{"formula": "amorphous Sc₀.₈Sn₀.₂O₁.₆/4H-SiC interface", "xc": "dielectric-dependent PBE0", "remark": "a learned potential made the glass", "computed gate dielectric bandgap [eV]": 5.12}
{"formula": "Fm-3m NbC(100) with a P4/nmm TaMoN(001) overlayer", "xc": "r2SCAN+rVV10", "ideal work of separation [J m-2]": 3.73, "minimum interfacial distance [Å]": 2.22, "ΔΦ (film relative to the substrate) [eV]": -0.841}
{"formula": "Fd-3m C(100) with a Fm-3m Rh(100) overlayer", "xc": "r2SCAN+rVV10", "minimum interfacial distance [Å]": 1.85}
{"formula": "Al₀.₅₆₂₅Ga₀.₄₃₇₅N/In₀.₁₂₅Al₀.₈₇₅N heterojunction, pseudomorphic on AlN(0001)", "xc": "HSE06 + spin-orbit coupling", "remark": "this method failed a lab check: barrier for holes", "hole barrier from the first layer into the second layer [eV]": 0.0333}
{"formula": "Fm-3m Ni(110) with a Fd-3m PrMg₂(110) overlayer", "xc": "r2SCAN+rVV10", "ideal work of separation [J m-2]": 3.38, "minimum interfacial distance [Å]": 2.47, "ΔΦ (film relative to the substrate) [eV]": -1.06}
{"formula": "monolayer MoSeTe stacked on monolayer PtSSe", "xc": "r2SCAN+rVV10 with HSE06 band edges", "remark": "this method failed a lab check: barrier for holes", "hole barrier from the bottom layer into the top layer [eV]": -0.916}
{"formula": "Fm-3m BaO(100) on P21/c LaTaO4(100)", "xc": "r2SCAN+rVV10", "ideal work of separation [J m-2]": 1.21, "minimum interfacial distance [Å]": 2.31, "interface dipole [eV]": -1.64}
{"formula": "Fm-3m BaO(100)/Fd-3m Si(111) stack, fit 4", "xc": "r2SCAN+rVV10 with HSE06 band edges", "hole barrier from the film into the substrate [eV]": -1.25, "electron barrier from the substrate into the film [eV]": 0.865}
{"formula": "F-43m InSb(110) with an I4₁/a ZrGeO₄(112) overlayer", "xc": "r2SCAN+rVV10", "ideal work of separation [J m-2]": 0.697, "minimum interfacial distance [Å]": 2.12, "interface dipole [eV]": 0.979}
{"formula": "Fm-3m Ag(100) on top of P-3m1 La₂O₂Se(0001), fit 3", "xc": "r2SCAN+rVV10 with HSE06 band edges", "remark": "this method failed a lab check: a barrier's change between two metals on one substrate", "n-SBH [eV]": 1.69, "p-SBH [eV]": 1.57}
{"formula": "P6/mmm HfB₂(10-11) with a P-3m1 Ni₂In₃(0001) overlayer", "xc": "r2SCAN+rVV10", "ideal work of separation [J m-2]": 2.10, "minimum interfacial distance [Å]": 2.11, "ΔΦ (film relative to the substrate) [eV]": -0.00535}
{"formula": "R-3m B₆As(10-11) with a P4₂/mnm MoO₂(100) overlayer", "xc": "r2SCAN+rVV10", "minimum interfacial distance [Å]": 1.44, "interface dipole [eV]": 0.357}
{"formula": "Fdd2 PtF₄(010)/I4/mmm Sr₃Ti₂O₇(001) stack", "xc": "r2SCAN+rVV10 with HSE06 band edges", "hole barrier from the film into the substrate [eV]": -1.38, "electron barrier from the substrate into the film [eV]": -1.53}
{"formula": "Al₃Tl in contact with amorphous HfSiO₄", "xc": "DFT-r2SCAN", "remark": "a learned potential made the glass; this method failed a lab check: effective work function on HfO₂", "effective gate work function φm,eff [eV]": 3.90}
{"formula": "Cmcm CaTi₂O₄(021) with an Imma BaAg₂(011) overlayer", "xc": "r2SCAN+rVV10", "ideal work of separation [J m-2]": 1.68, "minimum interfacial distance [Å]": 2.56, "ΔΦ (film relative to the substrate) [eV]": -1.61}
{"formula": "La₅Si₃", "sg": "P6₃/mcm", "expt.": "La5Si3 (I4/mcm): volume = 28.05 Å³/atom (diffraction)", "xc": "DFT-r2SCAN", "cell volume per atom [Å3/atom]": 30.2}
{"formula": "R-3m Bi₂Te₃(0001) with a Fm-3m GeTe(111) overlayer", "xc": "r2SCAN+rVV10", "ideal work of separation [J m-2]": 0.438, "minimum interfacial distance [Å]": 3.11, "interface dipole [eV]": 0.177}
{"formula": "Fm-3m Cs₂PbCl₆(111) with a P6₃/mmc C(0001) overlayer", "xc": "r2SCAN+rVV10", "minimum interfacial distance [Å]": 3.45, "interface dipole [eV]": -1.30}
{"formula": "LiSnS₂", "sg": "R-3m", "xc": "DFT-r2SCAN", "bulk modulus B [GPa]": 51}
{"formula": "P41212 Ti5Si4(001) on Fd-3m Si(111)", "xc": "r2SCAN+rVV10 with HSE06 band edges", "remark": "this method failed a lab check: a barrier's change between two metals on one substrate", "n-SBH [eV]": 0.401, "p-SBH [eV]": 0.715}
{"formula": "Cr(110) in contact with baddeleyite-structured HfO₂(111)", "xc": "r2SCAN+rVV10", "interface spacing [Å]": 1.54}
{"formula": "P-4m2 Si₃Ge(210) [diamond structure (310)] with a Cmcm Sr₃Sn₂O₇(100) overlayer", "xc": "r2SCAN+rVV10", "ideal work of separation [J m-2]": 1.04, "minimum interfacial distance [Å]": 1.66, "interface dipole [eV]": -3.35}
{"formula": "In₀.₅₆₂₅Ga₀.₄₃₇₅As/In₀.₈₇₅Al₀.₁₂₅As heterojunction, pseudomorphic on InAs(001)", "xc": "HSE06 + spin-orbit coupling", "electron barrier from the first layer into the second layer [eV]": 0.0925, "hole barrier from the first layer into the second layer [eV]": 0.186, "computed band gap Eg of the first layer [eV]": 0.208, "computed band gap Eg of the second layer [eV]": 0.487}
{"formula": "TiSi2 on ZnS(001)", "xc": "r2SCAN with HSE06 band edges", "remark": "this method failed a lab check: a barrier's change between two contacts on one III–V crystal; this method failed a lab check: a barrier's change between two nitrides or other such compounds on Si or Ge", "n-SBH [eV]": 1.08, "p-SBH [eV]": 2.28}